1. Br$_{4}$LiNa$_{3}$ (space group #215): GW (G0W0@PBE) computed bandgap energy 6.99 eV
2. trigonal Te (space group P3121): GGA-PBE atomic volume 34.7 Å³/atom; vs measured: volume 34.00 Å³/atom (diffraction)